Computed values

crystal  space group  system  functional  remark  calculated band gap [eV]  measured
Nb5Ta6  No. 12  -  HISS  -  0.0  -
Ge2Lu2Mg  No. 127  -  DFT-HSE06  -  0.0  -
Bi2O2S3Sr2  No. 12  -  DFT-HSE06  -  2.1  -
ScZrCoSi2  C2/m  -  DFT-HSE06  -  0.0  -
AgMg3Sr4  -  (110)-oriented slab, about 11 Å thick (on the ordered crystal's own axes)  AM05  -  0.0  -
BiIrTh  -  (110)-oriented slab, about 7 Å thick, with Sc for the outermost Th  mBEEF  -  0.0  -
At3Sb  No. 148  -  rVV10  -  1.3  -
AgAl4Ge2La  No. 166  (10-10) facet, 3.7 Å film  DFT-HSE06  -  0.0  -
HfNbNiSi2  No. 12  (010) facet, 7.6 Å film  N12  -  0.0  -
Be4Ge3Li8Sn  No. 215  -  DFT-HSE06  -  0.5  -
PbSnO3  R-3c  (11-20) surface, 8.7 Å film  DFT-HSE06  -  2.6  bulk PbSnO3 (Fd-3m): band gap = 2.8 eV (powder, UV-vis diffuse reflectance)
AsSe5Y6  No. 12  (010) facet, 12.1 Å film  HSE12s  -  0.0  -
ZrMoGe  Pnma  (001) surface, 16.6 Å film  HSE12s  -  0.0  -
Ir4Pt5  No. 139  (100) facet, 4.1 Å film  DFT-HSE06  -  0.0  -
O4RhSb  No. 109  (100) facet, 9.8 Å film  HISS+SOC  doubtful  1.6  -
InPt2Sc  No. 225  (110) facet, 6.9 Å film  r²SCAN+SOC  -  0.0  -
Ga2Pt2Zn  No. 127  -  DFT-HSE06  -  0.0  -
C2CdN2S2  No. 15  -  DFT-HSE06  -  3.6  -
RhRu5Ta6  No. 12  (100) facet, 12.5 Å film  DFT-r2SCAN  -  0.0  -
Al3CoTi4  No. 8  -  HISS  -  0.0  -
Al5Co2Ir2Ni  No. 10  (110) facet, 5.3 Å film  DFT-r2SCAN  -  0.0  -
BiSe6Sn5  No. 12  -  HSE12  -  0.0  -
PdSbSr  No. 194  -  DFT-PBEsol  -  0.0  -
SnGe7C2  I-4m2  (100) surface, 3.7 Å film  HISS  -  0.0  -